Calculated properties

Sn2O3 in R-3 by HSE => volume 19 Å^3/atom
Mg13Sb9 in R-3m, no. 166 by r2SCAN+rVV10 => volume 33 Å^3/atom
BaRh2Ge2 in I4/mmm, no. 139 by r²SCAN => volume 21 Å^3/atom
Tm2ZrNi2 in Pnnm by r²SCAN => volume 20 Å^3/atom
ordered GeSe0.5S0.5 in Pmc21, no. 26 by HSE => volume 23 Å^3/atom
Pr2Ni15 in R-3m, no. 166 by r²SCAN => volume 13 Å^3/atom
NaTl11Sr12Br24Cl12 in Cm, no. 8, no spin by r2SCAN+rVV10 => volume 33 Å^3/atom
ZnAl2SnN4 in Pc, no. 7 by r²SCAN => volume 12 Å^3/atom
BaPtO3 in P63cm, no. 185 by r²SCAN => volume 15 Å^3/atom
alpha-SnSe by rev-vdW-DF2 => volume 27 Å^3/atom [experiment: SnSe (Fm-3m): volume 27.27 Å³/atom (diffraction)]
β-MgSO4 by PBE0 => volume 12 Å^3/atom [experiment: volume 11.35 Å³/atom (diffraction)]
Cu3Nb7O19 in R-3c, no. 167 by r2SCAN+U => volume 12 Å^3/atom
Rh5Pt2 in R-3m, no. 166 by r²SCAN => volume 14 Å^3/atom
YBiAl2O6 in Pmn21, no. 31 by r²SCAN => volume 11 Å^3/atom
K2BiNbO6 in P23, no. 195 by r²SCAN => volume 16 Å^3/atom
Ni16CoSi7O32 in P1, no. 1 by r2SCAN+U => volume 10 Å^3/atom